DFT results

formula	space group	system	theory	result	observed
AgPb	P4/mmm	-	DFT-PBEsol	aggregate shear-wave velocity VS 0.810 km s⁻¹; Debye temperature from elastic wave velocities 96.76 K	-
NaNCO	R3m	under biaxial strain of +2% in the (11-20) plane	DFT-PBEsol	polycrystalline P-wave velocity 4.223 km s⁻¹; aggregate shear-wave velocity VS 2.066 km s⁻¹; Debye temperature from elastic wave velocities 282.6 K	-
diamond cubic Si	Fd-3m	-	PBE0@PBE	theoretical E_gap 1.73 eV	band gap 1.1 eV (diamond cubic)
Os	P63/mmc	at 4.5 GPa	DFT-PBE	(ρλ)_ab 6.428 10⁻¹⁶ Ω m²; ρ0 × λ (∥ c) 4.352 10⁻¹⁶ Ω m²	-